Calculated properties

Within HISS+SOC, the lead zinc sulfide PbZn<sub>3</sub>S<sub>4</sub> (P-43m, cubic) is found to have a volume of 23.0 Å³/atom.

Zr3Nb3Ir2 (Pmm2) was studied in SevenNet-0 (machine-learned potential), where its volume equals 18.5 Å³/atom.

Within PBEsol, intermetallic RuSn<sub>2</sub> (I4/mcm, tetragonal) (-2% (110) biaxial strain) is found to have a volume of 18.7 Å³/atom. Experimentally, unstrained RuSn2 (I4/mcm) has a volume of 19.37 Å³/atom (diffraction).

Within rev-vdW-DF2, r-boron nitride (under 3 GPa pressure) is found to have a volume of 8.3 Å³/atom. Experimentally, BN (F-43m) at ambient pressure has a volume of 5.91 Å³/atom (diffraction).

sulfuryl chloride (Fdd2, orthorhombic) (under 4 GPa pressure) was studied in rVV10, where its volume equals 17.5 Å³/atom.

Within PET-MAD-S 1.6 (machine-learned potential), the strontium magnesium platinum germanide SrMgPtGe<sub>2</sub> (I-4m2, tetragonal) (+0.75% (001) biaxial strain) is found to have a volume of 20.7 Å³/atom.

palladium diantimonide (Pnnm, orthorhombic) (uniaxial strain ∥ [010]: +1.2%) was studied in vdW-DF3-opt2, where its volume equals 24.2 Å³/atom. Experiment gives unstrained PdSb2 (Pa-3) a volume of 22.51 Å³/atom (diffraction).

Within PBEsol+D3, delafossite copper gallium oxide (R-3m, rhombohedral) is found to have a volume of 10.9 Å³/atom. Experimentally, it has a volume of 11.32 Å³/atom (diffraction).

chalcopyrite zinc silicon arsenide (I-42d, tetragonal) was studied in PBEsol, where its volume equals 21.3 Å³/atom.

HgZn4STe4 (I-4) was studied in Stillinger-Weber (force field), where its volume equals 27.5 Å³/atom.

LuSc3In4 (I4/mmm) was studied in r2SCAN, where its volume equals 22.9 Å³/atom.

Within r2SCAN, Cu2CdSnSSe3 (Cm) (+2% uniaxial strain along [010]) is found to have a volume of 23.8 Å³/atom.

ordered Cd<sub>0.6</sub>Hg<sub>0.4</sub>Te (Imm2, orthorhombic) was studied in PET-OMat-S+D3(BJ) (machine-learned potential), where its volume equals 34.9 Å³/atom.

Within GFN1-xTB (tight binding), beryllium selenide (P4<sub>2</sub>/mnm, tetragonal) (uniaxial strain ∥ [001]: -2%) is found to have a volume of 17.7 Å³/atom.

intermetallic NbAl (Pnma, orthorhombic) was studied in HSE06, where its volume equals 16.6 Å³/atom.

Within HSE06, the barium gold gallium germanide BaAu<sub>2</sub>GaGe (I-4m2, tetragonal) (-0.75% (110) biaxial strain) is found to have a volume of 23.2 Å³/atom.

the tungsten tin molybdenum sulfide W<sub>2</sub>SnMoS<sub>8</sub> (P3m1, trigonal) was studied in GFN1-xTB (tight binding) (remark: doubtful: it relaxed to a cell whose proportions differ from the given one's by over 8%), where its volume equals 17.1 Å³/atom.

Within PBEsol, the magnesium zinc oxide MgZn<sub>2</sub>O<sub>3</sub> (I-4m2, tetragonal) (under 5 GPa pressure) is found to have a volume of 11.4 Å³/atom.

Within vdW-DF3-opt2, ordered Cs<sub>0.5</sub>K<sub>0.5</sub>H (R3m, rhombohedral) is found to have a volume of 25.9 Å³/atom.

Within vdW-DF-cx, the cesium lithium aluminum chloride Cs<sub>2</sub>LiAlCl<sub>6</sub> (Fm-3m, cubic) (+1.5% (111) biaxial strain) is found to have a volume of 25.1 Å³/atom.

ordered Cd<sub>0.4</sub>Zn<sub>0.6</sub>Te (I-4m2, tetragonal) was studied in GAM, where its volume equals 34.3 Å³/atom.

ordered Hf<sub>2</sub>In<sub>0.5</sub>Al<sub>0.5</sub> (P-6m2, hexagonal) was studied in r2SCAN, where its volume equals 20.7 Å³/atom.

Within PBEsol, SnGaAlMgAs<sub>4</sub> (I-4, tetragonal) (under 2 GPa pressure) is found to have a volume of 24.2 Å³/atom.

Within PBEsol, BaZn2Sn (R-3m) is found to have a volume of 26.0 Å³/atom.